First-principles data

Crystal & Space group & Method & Volume [Å³ per atom] & lab value \\
\hline
Sc3VH8 & Pm-3m & r²SCAN & 8.1 & - \\
Pt₂HfTe₂ & R3̄m, rhombohedral & optB88-vdW & 24.1 & - \\
Li₃GdBr₆ & C2/m, monoclinic & GGA-PBE & 27.8 & - \\
Ti₂Be₂CN₂ & R3̄m, rhombohedral & r²SCAN & 8.4 & - \\
RbCo₂TeO₆ & C2, monoclinic & r2SCAN+rVV10 & 15.2 & - \\
AgAsS2 & C2/c & GGA-PBE & 21.0 & AgAsS2 (R-3): volume = 21.44 Å³/atom (diffraction) \\
Sr₂SeS & Fd3̄m, cubic & r2SCAN+rVV10 & 28.8 & - \\
Cs₃Li₃As₂ & P3̄m1, trigonal & r²SCAN & 35.6 & - \\